Crystal & Symmetry & Case & Theory & Remark & Result & measured \\
\hline
YCuTeSe & P3m1 & - & r2SCAN meta-GGA & - & energy of formation -1.3 eV/atom & - \\
cesium tetrabromomanganate (Cs$_{2}$MnBr$_{4}$) & Pnma & - & r²SCAN+U+rVV10 & - & volume 38 Å³/atom & volume = 38.27 Å³/atom (diffraction) \\
SrAg$_{2}$SiS$_{4}$ & I-42m & - & DD-r²SCANH with spin-orbit coupling & - & excess of the least direct gap over the band gap by DD-r2SCANH 0.54 eV & - \\
CuRe$_{3}$Te$_{4}$Br$_{2}$ & P-1 & - & r²SCAN+rVV10 & - & energy of formation -0.3 eV/atom & - \\
MgCrSiO$_{4}$ & Imma & - & r²SCAN+rVV10 & - & density 4.06 g/cm³; energy above competing phases 146 meV/atom; cohesive energy 5.78 eV/atom & - \\
FeVO4 & F-43m & - & PBE+U & - & largest atomic moment 3.68 μB; magnetisation 0.00 T; lead of parallel spins over the best other order -25 meV per magnetic atom & FeVO4 (P-1): ordered moment = 4.51 μB (for Fe, the largest of three sites, along the ellipse's major axis, at 2 K, by neutron diffraction) \\
Sc$_{6}$Be$_{5}$Si$_{7}$ & P-62m & spin-paired calculation & r2SCAN meta-GGA & - & density 3.09 g/cm³; cohesive energy 4.85 eV/atom; states at Fermi level 0.34 per eV per atom & - \\
o-lithium manganese dioxide & - & element: Li & r²SCAN+U & - & mean binding energy of the Li 3.74 eV per atom; mean voltage for removing all the Li 3.74 V; swelling with the Li, against the emptied crystal 16.0 %; energy above rivals with all the Li removed 193 meV per atom; mean voltage of taking out all its Li 3.74 V & - \\
CeVB$_{3}$ & P2$_{1}$/m & - & r2SCAN meta-GGA & - & net moment 0.0 μB/atom & - \\
trititanium aluminide (Ti$_{3}$Al) & Fm-3m & - & r2SCAN meta-GGA & - & largest atomic moment 1.37 μB; magnetisation 0.42 T; size of the spin polarisation at Fermi level 39 %; lead of parallel spins over the best other order 60 meV per magnetic atom & - \\
CsRb$_{2}$BiF$_{6}$ & R3 & - & r2SCAN meta-GGA & - & electronic permittivity by r2SCAN 2.18 & - \\
CsNaFeO3 & Cmcm & - & r²SCAN+U & - & energy of formation -1.6 eV/atom & - \\
BiPt$_{2}$Te$_{3}$ & P3m1 & - & optB86b-vdW & - & net moment 0.0 μB/atom & - \\
CsTlSn$_{2}$Se$_{6}$ & P1 & - & r²SCAN+rVV10 & - & density 5.41 g/cm³; energy above competing phases 5 meV/atom; cohesive energy 3.24 eV/atom & - \\
manganese(III) arsenate (MnAsO$_{4}$) & C2/c & element: Li & r²SCAN+U & - & mean voltage of filling it with Li 3.55 V; capacity on filling it with Li 133 mAh/g & - \\
NiTiF$_{6}$ & R-3 & - & r²SCAN+U & - & volume 13 Å³/atom & - \\
tetragonal Ca3PrPd2Zn2 & P4/mmm, tetragonal & - & r2SCAN meta-GGA & 4f moments left out; the magnetic order is undecided & largest atomic moment 0.16 μB; size of the spin polarisation at Fermi level 2 %; lead of parallel spins over the best other order 0.0 meV per magnetic atom & - \\
ordered BiTe$_{0.5}$S$_{0.5}$ & P3m1 & - & r2SCAN meta-GGA & - & energy of formation -0.3 eV/atom & - \\
LaAgO$_{2}$ & R-3m & - & r²SCAN+rVV10 & - & density 6.02 g/cm³; energy above competing phases 63 meV/atom; cohesive energy 5.65 eV/atom & - \\
Ac$_{2}$AgCd & Fm-3m & - & PBEsol with the coupling to phonons & - & Sommerfeld coefficient γ 24.16 mJ/(mol K²) & - \\
Ba$_{4}$NI$_{4}$Br & I222 & - & HSE06 hybrid DFT & - & calculated least direct gap 2.98 eV & - \\
anorpiment (arsenious sulfide) & - & - & r²SCAN+D4 & - & volume 25 Å³/atom & volume = 24.42 Å³/atom (diffraction) \\
calcium metaborate (CaB$_{2}$O$_{4}$) & Aea2 & - & r2SCAN meta-GGA & - & calculated band gap 6.0 eV & - \\
potassium tetrachlorochromate(II) (K$_{2}$CrCl$_{4}$) & P2$_{1}$/c & - & r²SCAN+rVV10 & - & density 2.42 g/cm³; energy above competing phases 3 meV/atom; cohesive energy 3.50 eV/atom & - \\
monoclinic KMnO2 & C2/m, monoclinic & - & DFT (PBEsol) & - & density 4.02 g/cm³ & - \\
trigonal NaCo2CrS4 & P3m1, trigonal & - & r2SCAN meta-GGA & - & volume 18 Å³/atom & - \\
manganese(II) tantalate (MnTa$_{2}$O$_{6}$) & P-31m & - & DFT (PBE) & - & density 7.69 g/cm³; energy above competing phases 53 meV/atom; cohesive energy 6.81 eV/atom & MnTa2O6 (tantalite, Pbcn): density = 8.1 g/cm³ \\
Ba$_{3}$GaGeH$_{5}$ & R3m & - & DD-RSH-CAM with spin-orbit coupling & - & calculated band gap 1.4 eV & - \\
Cs2BaSrBi2 & P21/m & - & r²SCAN+rVV10 & - & energy of formation -0.9 eV/atom & - \\
Cs$_{6}$AuO$_{2}$Br & P-6m2 & - & r2SCAN meta-GGA & - & energy of formation -1.2 eV/atom & - \\
KCoP & P4/nmm & - & r2SCAN meta-GGA & - & largest atomic moment 0.48 μB; magnetisation 0.00 T; size of the spin polarisation at Fermi level 0.0 %; lead of parallel spins over the best other order -1 meV per magnetic atom & - \\
BaCu$_{2}$GeS$_{4}$ & I-42m & - & r2SCAN meta-GGA & - & energy of formation -0.9 eV/atom & - \\